When BaCa2Cu2Si2 (R-3m, rhombohedral) is calculated with optPBE-vdW, the formation energy is -0.4 eV/atom. When Ta3Ni4Cu (Pmmm, orthorhombic) is calculated with PBEsol, the density is 13.27 g/cm³, the mean distance to the nearest neighbour is 2.594 Å, the lattice constant a is 3.650 Å, the lattice constant b is 3.741 Å, the lattice constant c is 7.705 Å and the mean distance from the Ni site to its first shell of neighbours is 2.772 Å. When SrGdF5 (P4/mmm, tetragonal) is calculated with PBEsol, the net magnetic moment is 1.0 μB/atom. When Zr3Ge (Pm-3n) is calculated with PBEsol, the Poisson's ratio (Hill average) is 0.326, the longitudinal speed of sound in a polycrystal is 4.906 km/s, the transverse speed of sound in a polycrystal is 2.492 km/s and the elastic Debye temperature is 307.4 K. When Co7Cu (Fm-3m) (on the lattice of Pd7Cu) is calculated with SevenNet-0 (machine-learned potential), the shear modulus (Hill average) is 26.93 GPa, the Young's modulus (Hill average) is 63.60 GPa, the elastic constant C11 is 57.32 GPa, the elastic constant C12 is 21.18 GPa, the elastic constant C44 is 35.19 GPa and the Poisson's ratio (Hill average) is 0.181. We ran r²SCAN+D3(BJ) on C4O2Se4 (P21/c) and found that its mean electron effective mass is 2.28 m_e. We ran r²SCAN on ordered Ga0.625Al0.375P (Amm2, orthorhombic) and found that its calculated band gap is 1.9 eV. We ran PET-OMat-S (machine-learned potential) on ScIn3C3 (P63/mmc, hexagonal) and found that its volume is 16 Å³/atom. When CaCoAgSi2 (I-4m2, tetragonal) is calculated with PBEsol, the density of states within about 0.2 eV of the Fermi level is 0.694 states/eV per atom, the spin polarisation near the Fermi level is -14.28 %, the shear modulus (Hill average) is 50.70 GPa, the Young's modulus (Hill average) is 131.0 GPa, the elastic constant C11 is 160.8 GPa and the elastic constant C12 is 60.78 GPa. We ran rigid-ion Morse (force field) on BaSrCa4O6 (C2/m) and found that its volume is 15 Å³/atom. When Sr2LuAsO6 (C2/m) is calculated with PBEsol (remark: doubtful), the hole mass (harmonic mean over directions) is 2.166 m_e. We ran PBEsol on Zr3PdNiCuAl3 (P-6, hexagonal) and found that its elastic constant C33 is 175.4 GPa, its elastic constant C44 is 92.29 GPa, its Poisson's ratio (Hill average) is 0.314, its longitudinal speed of sound in a polycrystal is 5.825 km/s, its transverse speed of sound in a polycrystal is 3.034 km/s and its elastic Debye temperature is 398.1 K. When L21 MnCu2Sb is calculated with PBEsol, the density is 8.497 g/cm³, the mean distance to the nearest neighbour is 2.682 Å, the lattice constant a is 6.193 Å and the mean distance from the Cu site to its 8 nearest neighbours is 2.682 Å. As measured, it has a = 6.096 Å (Cu2MnAl type). We ran PET-OMat-S (machine-learned potential) on Hf2TiGe2 (P4/mbm, tetragonal) and found that its shear modulus (Hill average) is 75.79 GPa, its Young's modulus (Hill average) is 191.0 GPa, its elastic constant C11 is 227.0 GPa, its elastic constant C12 is 68.06 GPa, its elastic constant C13 is 103.9 GPa and its elastic constant C33 is 189.5 GPa. When Cs2Se5 (C2/m) is calculated with r²SCAN, the formation energy is -0.7 eV/atom. We ran CHGNet 0.3.0 (machine-learned potential) on AgSbS2 (Pnma, orthorhombic) (3 GPa) and found that its volume is 22 Å³/atom. In experiments on AgSbS2 (C2/c) at ambient pressure, the volume is 23.17 Å³/atom (diffraction). When YLuTi2O6 (P-3m1) is calculated with r²SCAN, the density of states within about 0.2 eV of the Fermi level is 0.466 states/eV per atom, the spin polarisation near the Fermi level is 56.32 % and the largest spin moment on one atom is 0.195 μB. We ran BEEF-vdW on ZrFe2B4 (Immm, orthorhombic) (in the TaFe2B4 lattice) and found that its net magnetic moment is 0.3 μB/atom. We ran r²SCAN on VZrS2Se2 (P-3m1, trigonal) (remark: doubtful: it includes the strain energy of another functional's geometry) and found that its formation energy is -1.3 eV/atom. We ran HSE06 on Pb3Cd2S5 (R3m) (remark: doubtful: it includes the strain energy of another functional's geometry) and found that its formation energy is -0.6 eV/atom. When ordered NbAl0.5Ga0.5 (F222, orthorhombic) is calculated with PBEsol, the density of states within about 0.4 eV of the Fermi level is 0.356 states/eV per atom and the energy relative to the P2/c order is -10.31 meV/atom. When Cs2PbF2Cl4 (I4/mmm, tetragonal) is calculated with HSE06, the calculated band gap is 3.3 eV. We ran HSE12s on Bi2RuFeO6 (P4/mmm) (at 20 GPa) (remark: doubtful: the run may have ended in a false, metastable or unconverged electronic or spin state) and found that its net magnetic moment is 0.5 μB/atom. When ilmenite-type NiTiO3 (4 GPa) is calculated with PBEsol, the net magnetic moment is 0.4 μB/atom. Experimentally, NiTiO3 (R-3) at ambient pressure has a saturation moment per atom of 0.446 μB (in a saturating field, 1.5 K, pulsed-field magnetisation). When TaVPt2Se8 (P-1) is calculated with r²SCAN+rVV10, the volume is 22 Å³/atom. We ran MACE-MPA-0 (machine-learned potential) on IrCo5Ag2 (Amm2) and found that its volume is 13 Å³/atom. When ZnGa2S2TeSe (P1) (+1.6% uniaxial strain along [001], other dimensions held) is calculated with PBEsol, the median energy of the optical transitions is 4.753 eV, the energy relative to the unstrained cell is 1.674 meV/atom and the uniaxial stress, positive in tension is 1.574 GPa. We ran PBEsol on Ca2Ru2N3 (C2/m) and found that its density is 5.473 g/cm³, its mean distance to the nearest neighbour is 2.038 Å, its lattice constant a is 10.40 Å, its lattice constant b is 3.363 Å, its lattice constant c is 5.808 Å and its β of the conventional cell is 104.4 °. We ran vdW-DF3-opt1 on ordered GaTe0.5S0.5 (P-3m1, trigonal) (P-3m1 ordering, 17% unlike pairs) and found that its calculated band gap is 0.0 eV. We ran vdW-DF-cx on Co3CuInBi (P3m1, trigonal) and found that its volume is 14 Å³/atom. We ran PET-OMAD-S (machine-learned potential) on hexagonal InGaO3 (P63/mmc, hexagonal) (shear strain of +2.25% between the [11-20] and [0001] directions) and found that its energy relative to the unstrained cell is 1.631 meV/atom and its shear stress is 2.017 GPa. We ran MACE-MPA-0 (machine-learned potential) on D019 WIr3 (biaxially strained by +1.6% in the (11-20) plane) and found that its volume is 15 Å³/atom. When unstrained WIr3 (P63/mmc) is measured, the volume is 14.35 Å³/atom (diffraction).